Crystal	Space group	Theory	Remark	Result	experimental value
CuAl2-type iron digermanide	-	MS2	-	unit cell dimension a 5.838 Å; unit-cell parameter c 4.839 Å	a = 5.9, c = 4.94 Å (tetragonal)
VMgLiO4	Cmcm	r²SCAN+rVV10	-	unit cell dimension a 5.604 Å; b 8.544 Å; unit-cell parameter c 6.194 Å	a = 5.628, b = 8.612, c = 6.238 Å (293 K, diffraction, on the paper's own axes)
alpha-manganese monoarsenide	-	PBE0	-	unit cell dimension a 3.811 Å; unit-cell parameter c 5.936 Å	a = 3.72, c = 5.7 Å (NiAs type, composition may deviate from nominal)
beta-K2SO4-type thallous selenate	-	DFT (LDA)	it relaxed far from the starting structure	unit cell dimension a 7.658 Å; b 5.659 Å; unit-cell parameter c 11.177 Å	a = 7.927, b = 6.086, c = 10.934 Å (291 K, diffraction, on the paper's own axes)
MoBr3 (molybdenum(III) bromide)	Pmmn	DFT-PBEsol	-	unit cell dimension a 5.994 Å; b 11.719 Å; unit-cell parameter c 6.791 Å	a = 6.077, b = 11.442, c = 6.605 Å (298 K, diffraction, on the paper's own axes)
Al2Co3Si3O12 garnet	-	r²SCAN+U	-	unit cell dimension a 11.456 Å	a = 11.459 Å (diffraction)
V2GeC MAX phase	-	AM05	-	unit cell dimension a 2.960 Å; unit-cell parameter c 12.111 Å	a = 3, c = 12.25 Å (MAX phase)
Mg3Al2Si3O12	Ia-3d	RPBE	-	unit cell dimension a 11.674 Å	a = 11.459 Å (298 K, X-ray powder diffraction at 25 °C)
Bi4Si3O12 (bismuth orthosilicate)	I-43d	B3LYP	-	unit cell dimension a 10.491 Å	a = 10.3 Å (eulytite, neutron diffraction)
fluorite-type In2Au	-	r²SCAN+D3	-	unit cell dimension a 6.527 Å	a = 6.52 Å (fluorite, 298 K)
B2 PtSc	-	HSE06+D3	-	unit cell dimension a 3.231 Å	a = 3.27 Å (CsCl type)
A15 triniobium aluminide	Pm-3n	r²SCAN0	-	unit cell dimension a 5.183 Å	a = 5.19 Å (A15)
Ag (metallic silver)	-	B3LYP	-	unit cell dimension a 4.229 Å	a = 4.09 Å (fcc, in calcined multiphase oxide composite powder, XRD Rietveld refinement)
cubic CaTiO3	Pm-3m	MS2	-	unit cell dimension a 3.853 Å	a = 3.81 Å (E2_1 (perovskite type), listed as cubic, diffraction)
danburite (CaSi2B2O8)	-	BLYP	-	unit cell dimension a 8.225 Å; b 7.849 Å; unit-cell parameter c 8.911 Å	a = 8.037, b = 7.722, c = 8.757 Å (298 K, diffraction, on the paper's own axes)
boron trisulfide-I	-	optB86b-vdW	-	unit cell dimension a 3.921 Å; b 10.747 Å; unit-cell parameter c 18.688 Å; lattice angle β 98.17 °	-